Calculations on C6H12N3OP (space group R3m, #160) with HSE06+D3 yield a calculated minimum direct band gap of 5.600 eV and a hole effective mass (harmonic mean over directions) of 1.941 m0. With GW (G0W0 from HSE06), we obtain for C6H8O4 (space group P1, #1) (at p = 4 GPa) a calculated minimum direct band gap of 6.823 eV. With LDA, we obtain for O8 Sr1 Ti1 V2 (space group P-3m1, #164) (+3.6% (11-20) biaxial strain) a calculated minimum direct band gap of 2.172 eV. Calculations on Cd3 Hg5 S7 Se1 (space group P3m1, #156) with B3LYP yield a calculated minimum direct band gap of 0.646 eV. With B3LYP, we obtain for Bi1 Br6 Cs2 In1 (space group Fm-3m, #225) (-1% (001) biaxial strain) a calculated minimum direct band gap of 1.651 eV. Calculations on Ge2Sb4SeTe7 (space group Pm) (+1.12% shear strain between [010] and [001]) with GW (G0W0 from HSE06) (remark: doubtful) yield a calculated minimum direct band gap of 0.487 eV. In experiments on Li3Sb (Fm-3m), the smallest direct gap is 3.1 eV (film, optical). Calculations on hexagonal lithium antimonide with GW (G0W0 from PBEsol) yield a calculated minimum direct band gap of 2.605 eV. With HSE06, we obtain for Ag2 Cd1 S2 Se2 Si1 (space group C2, #5) (-1.6% strain applied along the [010] axis) a calculated minimum direct band gap of 1.865 eV, a hole effective mass (harmonic mean over directions) of 0.983 m0, an energy difference ΔE with respect to the unstrained lattice of 0.655 meV per atom and a σ_uniaxial (tensile > 0) of -0.506 GPa. Calculations on Cd1 O6 Sr2 U1 (space group Fm-3m, #225) with HSE06 yield a calculated minimum direct band gap of 3.623 eV. Calculations on Ba1 F1 Li1 Se1 (space group P4/nmm, #129) with HSE06 yield a calculated minimum direct band gap of 4.183 eV and a hole effective mass (harmonic mean over directions) of 0.853 m0. With HSE06, we obtain for Hf1 Pb1 S3 (space group R3m, #160) a calculated minimum direct band gap of 2.486 eV and a ΔE relative to Pm-3m of -118.1 meV per atom. Calculations on S1 Sb4 Se3 Te2 (space group R3m, #160) with TASK yield a calculated minimum direct band gap of 0.735 eV. With HSE06+D3(BJ), we obtain for Mo3 S2 Se6 W1 (space group P-6m2, #187) a calculated minimum direct band gap of 1.056 eV. Calculations on Cs1 Sb1 Te2 (space group R3m, #160) with PBE0 yield a calculated minimum direct band gap of 2.313 eV. Calculations on C2H6N4Se2 (space group P2_1/c, #14) (+0.5% (001) biaxial strain) with HSE06+D3(BJ) yield a calculated minimum direct band gap of 2.129 eV, a hole effective mass (harmonic mean over directions) of 1.288 m0, an energy difference ΔE with respect to the unstrained lattice of 0.062 meV per atom and a mean in-plane normal stress in the tension-positive convention of 0.107 GPa. Calculations on B2 Ga2 P3 Sb1 (space group R3m, #160) (+4.5% (0001) biaxial strain) with HSE06 yield a calculated minimum direct band gap of 0.827 eV, a hole effective mass (harmonic mean over directions) of 0.223 m0, an energy difference ΔE with respect to the unstrained lattice of 48.48 meV per atom and a mean in-plane normal stress in the tension-positive convention of 9.079 GPa.